Simulation summary

vdW-DF-cx run on layered perovskite Sr2RuO4 [I4/mmm] finished: net magnetic moment μ = 0.0 Bohr magnetons per atom
PBE+U run on MnPS3 [C2/m] (remark: in its own antiferromagnetic order) finished: net magnetic moment μ = 0.0 Bohr magnetons per atom
revPBE+D3 run on TiNiSb [F-43m] finished: net magnetic moment μ = 0.0 Bohr magnetons per atom
rVV10 run on Cr [Im-3m] (remark: in its own antiferromagnetic order) finished: net magnetic moment μ = 0.0 Bohr magnetons per atom
revTPSS run on Nb [Im-3m] finished: net magnetic moment μ = 0.0 Bohr magnetons per atom
r²SCAN+rVV10 run on uvarovite (Ca₃Cr₂Si₃O₁₂) (remark: in its own antiferromagnetic order) finished: net magnetic moment μ = 0.0 Bohr magnetons per atom
rVV10 run on rock-salt EuSe finished: net magnetic moment μ = 3.5 Bohr magnetons per atom [observed: saturation moment per atom 3.5 μB (rock salt, 0 K, saturation magnetisation)]
r²SCAN+D4 run on W18O49 [P2/m] finished: net magnetic moment μ = 0.0 Bohr magnetons per atom
revPBE+D3 run on EuBiW2O9 [Pnma] finished: net magnetic moment μ = 0.5 Bohr magnetons per atom
revPBE run on Y₅Pb₃ [P6₃/mcm] finished: net magnetic moment μ = 0.0 Bohr magnetons per atom
LAK run on Cu2Sb-type Mn₂Sb (remark: in its own antiferromagnetic order) finished: net magnetic moment μ = 0.0 Bohr magnetons per atom [observed: saturation moment per atom 0.553 μB (polycrystal, SQUID magnetometry)]
DFT (PBEsol) run on Pt₂B [P6₃/mmc] finished: net magnetic moment μ = 0.0 Bohr magnetons per atom
BLYP run on VAu₂ [Cmcm] (remark: in its own antiferromagnetic order) finished: net magnetic moment μ = 0.0 Bohr magnetons per atom
DFT-LDA run on Heusler Ru2MnSi [Fm-3m] (remark: in its own antiferromagnetic order) finished: net magnetic moment μ = 0.0 Bohr magnetons per atom
LAK run on β-FeB [Pnma] finished: net magnetic moment μ = 1.3 Bohr magnetons per atom [observed: saturation moment per atom 0.56 μB (extrapolated to 0 K)]
DFT (PBEsol) run on GdFeO3 [Pnma] (remark: in its own antiferromagnetic order) finished: net magnetic moment μ = 0.0 Bohr magnetons per atom [observed: saturation moment per atom 0.0098 μB (orthoferrite, in a saturating field, weak ferromagnetic moment of canted antiferromagnet)]
r²SCAN+rVV10 run on Rh2Si [Pnma] finished: net magnetic moment μ = 0.0 Bohr magnetons per atom
BLYP run on TiOBr [Pmmn] (remark: it relaxed far from the starting structure; in its own antiferromagnetic order) finished: net magnetic moment μ = 0.0 Bohr magnetons per atom
rVV10 run on orthorhombic CoP finished: net magnetic moment μ = 0.0 Bohr magnetons per atom
HSE06 hybrid DFT run on BaHo2CuO5 [Pnma] (remark: in its own antiferromagnetic order; 4f moments left out) finished: net magnetic moment μ = 0.0 Bohr magnetons per atom
r2SCAN meta-GGA run on C15 CeAl₂ finished: net magnetic moment μ = 0.4 Bohr magnetons per atom
RPBE run on KV4O10 [Cmcm] (remark: it relaxed far from the starting structure; in its own antiferromagnetic order) finished: net magnetic moment μ = 0.0 Bohr magnetons per atom
BEEF-vdW run on Y-124 (Ba₂YCu₄O₈) finished: net magnetic moment μ = 0.0 Bohr magnetons per atom
HSE06+D3 run on europium iron garnet (Eu₃Fe₅O₁₂) finished: net magnetic moment μ = 0.7 Bohr magnetons per atom [observed: saturation moment per atom 0.139 μB (garnet, 0 K)]